First-principles data

According to MACE-MPA-0+D3(BJ) (machine-learned potential), VMgCaI6 (P312) (+2% equibiaxial strain in (0001)) has a lowest zone-centre optic mode frequency (negative when imaginary) of 43.75 cm⁻¹.
According to HSE, Al2GaInP2Sb2 (P2) (+2.4% biaxial strain parallel to (001), zero out-of-plane strain) has a calculated E_g of 0.78 eV.
At the r2SCAN+D4 level, HgPSeS2 (C2/m) shows a hole effective mass m_h* harmonically averaged over directions of 0.783 m_0.
According to rev-vdW-DF2, NiTa3 (P4/mmm) has a lowest zone-centre optic mode frequency (negative when imaginary) of 78.66 cm⁻¹.
At the GGA-PBEsol level, alpha-SnS (Pnma) (-2% equibiaxial strain in (100)) (remark: doubtful: it relaxed to a cell whose proportions differ from the given one's by over 8%; without LO-TO splitting) shows a maximum zone-center phonon frequency (no LO-TO splitting) of 270 cm⁻¹.
According to r²SCAN, SrCaCd4O6 (C2) has an atomic volume of 13.8 Å^3/atom.
According to r2SCAN+D3(BJ)-ATM, ScLu3S3O4 (Amm2) (remark: doubtful: it includes the strain energy of another functional's geometry) has a formation energy from the elements of -3.16 eV per atom.
According to HSE, zinc blende GaSb (F-43m) (-1.5% equibiaxial strain in (110)) has a calculated lowest direct bandgap of 0.891 eV, an energy relative to the unstrained structure of 5.012 meV/atom and a ⟨σ_∥⟩ (tension positive) of -1.880 GPa. As measured, unstrained GaSb (zincblende, F-43m) has a band gap of 0.81 eV (4 K).